Calculated properties

We ran PET-OMat-S (machine-learned potential) on Nb5Cr (Cmmm) (remark: without LO-TO splitting) and found that its highest zone-center phonon frequency is 243 cm⁻¹.

When SnTiSeTe3 (P3m1, #156) is calculated with rVV10 (remark: without LO-TO splitting), the highest zone-center phonon frequency is 231 cm⁻¹.

We ran EAM (force field) on Ta$_{3}$WCo$_{2}$ (Fmm2) (remark: without LO-TO splitting) and found that its highest zone-center phonon frequency is 316 cm⁻¹.

We ran r²SCAN on AgCd2AlTe4 (I-42m) (remark: without LO-TO splitting) and found that its highest zone-center phonon frequency is 298 cm⁻¹.

We ran PET-OMat-S (machine-learned potential) on Ti$_{2}$GaN (R-3m) (remark: without LO-TO splitting) and found that its highest zone-center phonon frequency is 599 cm⁻¹.

We ran PET-OMat-S (machine-learned potential) on YHfPt$_{4}$Si$_{2}$ (P-6m2) (remark: without LO-TO splitting) and found that its highest zone-center phonon frequency is 288 cm⁻¹.

When unstrained CeO2 (fluorite, Fm-3m) is measured, the highest zone-centre phonon is 465 cm⁻¹. When ceria (CeO$_{2}$) (ε_[001] = +1.5%, uniaxial) is calculated with GGA-PBEsol (remark: without LO-TO splitting), the highest zone-center phonon frequency is 438 cm⁻¹.

We ran GGA-PBEsol on VWRhNi (Pmmm) (at the lattice parameters of VWRhPt) (remark: without LO-TO splitting) and found that its highest zone-center phonon frequency is 225 cm⁻¹.

We ran r²SCAN on V2Mn3 (I4/mmm) (on the lattice of V2Ru3) (remark: doubtful; without LO-TO splitting) and found that its highest zone-center phonon frequency is 243 cm⁻¹.

We ran PET-MAD-S 1.6 (machine-learned potential) on KInO$_{2}$ (P-3m1) (remark: without LO-TO splitting) and found that its highest zone-center phonon frequency is 485 cm⁻¹.

We ran GGA-PBEsol on Al$_{6}$P$_{3}$As$_{2}$Sb (P3m1) (remark: without LO-TO splitting) and found that its highest zone-center phonon frequency is 451 cm⁻¹.

We ran r²SCAN on NaHf2N3 (P-3m1) (+1% biaxial strain in the (0001) plane) (remark: without LO-TO splitting) and found that its highest zone-center phonon frequency is 640 cm⁻¹.